Simulation summary

## lead metastannate (PbSnO3) (I4/mcm, #140), (001) biaxial strain, ε = +1.5%
rMS-RPBEl results
theoretical minimum direct band gap: 1.908 eV
experiment: unstrained PbSnO3 (Fd-3m): band gap = 2.8 eV (powder, UV-vis diffuse reflectance)

## Cd5Hg2STe6 (Cm, #8), (001) biaxial strain, ε = -1.2%
hybrid DFT (HSE06) results
theoretical minimum direct band gap: 0.976 eV
energy difference ΔE with respect to the unstrained lattice: 1.197 meV/atom
mean in-plane stress (negative in compression): -0.668 GPa

## Y3InS6 (Cmc21), -2.25% uniaxial strain along [100]
LAK results
theoretical minimum direct band gap: 2.787 eV

## HfSeTe (P21/m, #11)
HSE03 results
theoretical minimum direct band gap: 0.423 eV